DFT results

ScHfZr2N (#123) / HSEsol+SOC / density of states within about 0.2 eV of the Fermi energy 0.660 states/eV per atom
BaSrGa2Ge2 (#99) / hybrid DFT (HSE06) / density of states within about 0.2 eV of the Fermi energy 0.283 states/eV per atom
CaScZn4 (#47), (001) in-plane biaxial strain of +2% / hybrid DFT (HSE06) / density of states within about 0.2 eV of the Fermi energy 0.474 states/eV per atom / elastic strain energy 5.755 meV/atom / average in-plane normal stress (+ tensile, − compressive) 2.259 GPa
LaSi2 (#186) / SOGGA / density of states within about 0.2 eV of the Fermi energy 0.543 states/eV per atom
LaNiPdAs2 (I-4m2) / HISS / density of states within about 0.2 eV of the Fermi energy 0.251 states/eV per atom
Ba2MgAu (#123) / DFT (r2SCAN) / density of states within about 0.2 eV of the Fermi energy 0.983 states/eV per atom / avg. Fermi velocity vF 4.087 10⁵ m/s / direction-averaged Drude plasma frequency 4.114 eV / Drude ħω_p (ab-plane component) 4.200 eV / ωp ∥ c 3.937 eV / orientation-averaged ρλ product 14.69 10⁻¹⁶ Ω m²
MgZr3N (#47), uniaxial strain ε = -1.2% along [100] / DFT (LDA) / density of states within about 0.2 eV of the Fermi energy 0.628 states/eV per atom
B2NAs (#31) / DFT-PBEsol / density of states within about 0.2 eV of the Fermi energy 0.060 states/eV per atom
HfCu2 (#191), (0001) in-plane biaxial strain of +0.75% / DFT (r2SCAN) / density of states within about 0.2 eV of the Fermi energy 0.447 states/eV per atom / avg. Fermi velocity vF 4.722 10⁵ m/s / average in-plane normal stress (+ tensile, − compressive) 1.992 GPa
Ga3AlN2Sb2 (#156) / DFT (LDA) / density of states within about 0.2 eV of the Fermi energy 0.350 states/eV per atom
TaTiSi (#69), using the HfTiSi cell parameters / PBEsol+SOC / density of states within about 0.2 eV of the Fermi energy 0.760 states/eV per atom
ScSi2 (#63) / optB86b-vdW / density of states within about 0.2 eV of the Fermi energy 0.390 states/eV per atom
YZrSnC (#164) / hybrid DFT (HSE06) / density of states within about 0.2 eV of the Fermi energy 0.330 states/eV per atom / modulus of rigidity (Hill average) 68.56 GPa / aggregate Young's modulus Y (VRH) 169.7 GPa / C11 200.2 GPa / C12 66.34 GPa / C13 57.45 GPa
CoNiCu (#99) / DFT (r2SCAN) / density of states within about 0.2 eV of the Fermi energy 0.850 states/eV per atom / spin polarization near the Fermi level -66.38 % / largest atomic spin magnetic moment 1.961 Bohr magnetons
VMo2CrO6 (#146), under 6 GPa pressure / hybrid DFT (HSE06) / density of states within about 0.2 eV of the Fermi energy 0.269 states/eV per atom
ScInGaAl (#47) / DFT-PBEsol / density of states within about 0.2 eV of the Fermi energy 0.428 states/eV per atom
YTi2Rh3 (#123), using the YHf2Rh3 cell parameters / r2SCAN+SOC / density of states within about 0.2 eV of the Fermi energy 0.815 states/eV per atom
Zn2Mn2S3Te (#6) / DFT (LDA) / density of states within about 0.2 eV of the Fermi energy 0.307 states/eV per atom / spin polarization near the Fermi level 0.34 % / largest atomic spin magnetic moment 3.359 Bohr magnetons
Nb4TiMo (#164) / AM05 / density of states within about 0.2 eV of the Fermi energy 1.314 states/eV per atom
CdNbPt2 (#123) / r2SCAN-L / density of states within about 0.2 eV of the Fermi energy 0.423 states/eV per atom
ScTiW4 (#216) / DFT-PBEsol / density of states within about 0.2 eV of the Fermi energy 0.721 states/eV per atom / modulus of rigidity (Hill average) 82.07 GPa / aggregate Young's modulus Y (VRH) 218.0 GPa / C11 296.7 GPa / C12 168.8 GPa / C44 96.94 GPa
Zr3AlC (#221) / DFT (r2SCAN) / density of states within about 0.2 eV of the Fermi energy 0.431 states/eV per atom
Y2TiNbGe2 (#115) / DFT (LDA) / density of states within about 0.2 eV of the Fermi energy 0.966 states/eV per atom / largest atomic spin magnetic moment 0.000 Bohr magnetons
fct FePt, under 6 GPa pressure / DFT (r2SCAN) / density of states within about 0.2 eV of the Fermi energy 0.590 states/eV per atom / avg. Fermi velocity vF 5.575 10⁵ m/s / spin polarization near the Fermi level -54.53 % / largest atomic spin magnetic moment 3.263 Bohr magnetons; vs lab value: FePt (P4/mmm): ordered moment 2.8 μB (for Fe, by neutron diffraction, on a bulk sample)
PbGe2Si2 (#44) / r2SCAN-L / density of states within about 0.2 eV of the Fermi energy 0.054 states/eV per atom
Ta5Ru (#12) / DFT (LDA) / density of states within about 0.2 eV of the Fermi energy 0.684 states/eV per atom
Ti2W (#139) / DFT-PBEsol / density of states within about 0.2 eV of the Fermi energy 1.692 states/eV per atom / avg. Fermi velocity vF 2.691 10⁵ m/s / modulus of rigidity (Hill average) 42.17 GPa / aggregate Young's modulus Y (VRH) 115.8 GPa / C11 246.4 GPa / C12 117.7 GPa
Mg2Cu2Al (#71) / r2SCAN+SOC / density of states within about 0.2 eV of the Fermi energy 0.292 states/eV per atom
Ta5Pd2 (I4/mmm), +0.8% biaxial strain in the (001) plane / hybrid DFT (HSE06) / density of states within about 0.2 eV of the Fermi energy 0.697 states/eV per atom / elastic strain energy 2.205 meV/atom / average in-plane normal stress (+ tensile, − compressive) 2.355 GPa
HfTiN (#129) / OFR2 / density of states within about 0.2 eV of the Fermi energy 0.484 states/eV per atom
Au2B (P63/mmc), on the lattice of Pt2B / DFT-PBEsol / density of states within about 0.2 eV of the Fermi energy 0.303 states/eV per atom / direction-averaged Drude plasma frequency 7.453 eV / Drude ħω_p (ab-plane component) 6.761 eV / ωp ∥ c 8.673 eV / orientation-averaged ρλ product 8.854 10⁻¹⁶ Ω m² / product of resistivity and electron mean free path in the ab plane 9.584 10⁻¹⁶ Ω m²
BaPd2Pt2Ag (#44) / vdW-DF-cx+U / density of states within about 0.2 eV of the Fermi energy 0.590 states/eV per atom